First-principles data

Compound  Space group  Case  Method  Result  observed
MoCo2B4  Immm  -  DFT-PBE  atomic volume 8 Å3/atom  volume = 8.34 Å³/atom (diffraction)
Cs2AuCuO2  C2/m  (010) surface plane, film thickness 11.6 Å  r2SCANh  EA 0.9 eV  -
CoNiSi4  C2/m  (100) surface plane, film thickness 12.4 Å  optB88-vdW  DOS within ~0.2 eV of EF 0.270 states/eV per atom  -
Si2GeSn  Pmma  (100) surface, 4.0 Å film, hydrogen-capped  DFT (LDA)  theoretical Eg 1.1 eV  -